DFT results

WO3 (P4/nmm), +4.5% shear strain between [001] and [110] by HSE06@PBE -> calculated minimum direct band gap 2.183 eV; vs measured: unstrained WO3 (P21/c): smallest direct gap = 3.5 eV (direct optical gap, photoelectrochemical)
hafnium orthosilicate (HfSiO4) (Cmmm) by MACE-MPA-0+D3(BJ) (machine-learned potential) -> volume per atom 10.0 Å^3/atom; vs measured: HfSiO4 (I41/amd): volume = 10.73 Å³/atom (diffraction)
NiLiGe (Pnma) by PBE -> maximum local spin moment 0.000 Bohr magnetons
In4BAl3N8 (Cm) by PBE -> electron band mass 0.15 m_0
GeSi11 (C2) by LDA (remark: doubtful) -> electron band mass 0.28 m_0
Si5GeN8 (Cc) by HSE06@PBE -> calculated band gap 5.60 eV
NBT (NaBiTi2O6) (C2/m), (100) plane strained biaxially by +1% by CHGNet 0.3.0 (machine-learned potential) -> volume per atom 16.1 Å^3/atom
TiTaSi4 (Amm2), -0.75% biaxial strain in the (001) plane by MACE-MPA-0 (machine-learned potential) -> strain-induced change in total energy 2.004 meV atom⁻¹, mean in-plane stress σ∥ (positive = tensile) -2.966 GPa
Al3AsSb2 (P-4m2) by PET-OMat-S (machine-learned potential) -> heat of formation -0.23 eV atom⁻¹
gallium(II) sulfide (GaS) (P63mc) by PET-MAD-S 1.6+D3(BJ) (machine-learned potential) -> heat of formation -0.85 eV atom⁻¹; vs measured: GaS (P63/mmc): formation enthalpy = -50 kcal/mol (298 K)
TiHfLaLiO6 (F-43m), external pressure of 5 GPa by PBEsol -> electron band mass 0.58 m_0
AsVSe4 (P-6m2) by PW91 -> density of states N(E) averaged over approximately EF ± 0.2 eV 0.338 states/eV per atom, spin polarisation near the Fermi level -21.67 %, maximum local spin moment 0.893 Bohr magnetons
GeSiC (P3m1) by PBEsol -> heat of formation 0.36 eV atom⁻¹
W2Si3C5 (R3m), +1% uniaxial strain along [0001] by PBEsol -> density of states N(E) averaged over approximately EF ± 0.2 eV 0.269 states/eV per atom, strain-induced change in total energy 1.623 meV atom⁻¹, stress along the uniaxial loading direction (positive for tension) 4.444 GPa
potassium fluoride (KF) (Fm-3m), external pressure of 2.5 GPa by PBEsol -> volume per atom 17.5 Å^3/atom; vs measured: KF (Fm-3m) at ambient pressure: volume = 19.11 Å³/atom (diffraction)
WTaAs2Cl2 (P-6m2), external pressure of 4 GPa by PBE+D3(BJ) -> density of states N(E) averaged over approximately EF ± 0.2 eV 0.500 states/eV per atom
ReGe2 (I4/mmm) by r2SCAN -> volume per atom 14.8 Å^3/atom
cubic BZO by PBE -> B0 149 GPa
wurtzite magnesium telluride, (0001) plane strained biaxially by -2.4% by PBEsol -> a 4.453 Å, c-axis length 7.577 Å, ρ 3.878 g/cm³, mean nearest-neighbor separation 2.760 Å, minimum first-shell coordination distance d_min of Mg 2.760 Å, distance from magnesium to the furthest atom in its first coordination sphere 2.784 Å; vs measured: unstrained MgTe (wurtzite, P63mc): a = 4.53, c = 7.34 Å, density = 3.85 g/cm³
SnSiC2 (P-6m2) by rev-vdW-DF2 -> electron band mass 0.32 m_0
CuBa2O2Br (R-3m), in the unit cell of Sr2CuO2Br by PBEsol (remark: without LO-TO splitting) -> highest-frequency Γ mode without LO–TO splitting 717 cm-1
BST50 (BaSrTi2O6) (P4/mmm) by LDA (remark: doubtful: it includes the strain energy of another functional's geometry) -> heat of formation -3.48 eV atom⁻¹
TiPd3Si3Ge (Pm) by PBE -> density of states N(E) averaged over approximately EF ± 0.2 eV 0.517 states/eV per atom
Al2GaScS6 (R3) by MACE-MPA-0 (machine-learned potential) (remark: without LO-TO splitting) -> highest-frequency Γ mode without LO–TO splitting 343 cm-1
Cu3TeS3Cl (R3m), (10-10) plane strained biaxially by -2.4% by PBE -> lowest ω_opt(Γ) (< 0 if imaginary) 50.15 cm-1
GaSc3N4 (R-3m) by PBEsol (remark: doubtful: the gap is so narrow that the bands may be inverted) -> harmonic mean of the directional hole effective masses 0.516 m_0
Ga3As2Sb (Imm2), (001) plane strained biaxially by +0.75% by PET-OMat-S (machine-learned potential) -> volume per atom 26.0 Å^3/atom
ZnMgO2 (P3m1), external pressure of 5 GPa by PBE -> a 3.264 Å, c-axis length 5.125 Å, ρ 4.273 g/cm³, mean nearest-neighbor separation 1.970 Å, minimum first-shell coordination distance d_min of Mg 1.960 Å, distance from magnesium to the furthest atom in its first coordination sphere 1.978 Å
NiCd3Rb2F10 (P-1) by PBE+U -> maximum local spin moment 1.840 Bohr magnetons
PbGePBr (Pmn21), (010) plane strained biaxially by +2% by rev-vdW-DF2 -> volume per atom 26.3 Å^3/atom
TiHfSO (P3m1) by HSE06 -> calculated band gap 0.00 eV
BC8 silicon by PET-MAD-S 1.6 (machine-learned potential) -> Voigt–Reuss–Hill shear modulus 64.39 GPa, E_VRH 154.5 GPa, energy difference ΔE with respect to the Cmcm phase 70.97 meV atom⁻¹, Poisson's ratio (Hill) 0.200, Vickers hardness HV from an empirical formula 9.722 GPa, polycrystalline longitudinal elastic wave velocity vl 8.217 km s⁻¹; vs measured: Si (Fd-3m): shear modulus = 66.5 GPa, Young's modulus = 170 GPa, Vickers hardness = 1100 kgf/mm², longitudinal speed of sound = 8.4 km/s (298 K); Si (amorphous): Poisson's ratio = 0.22 (298 K)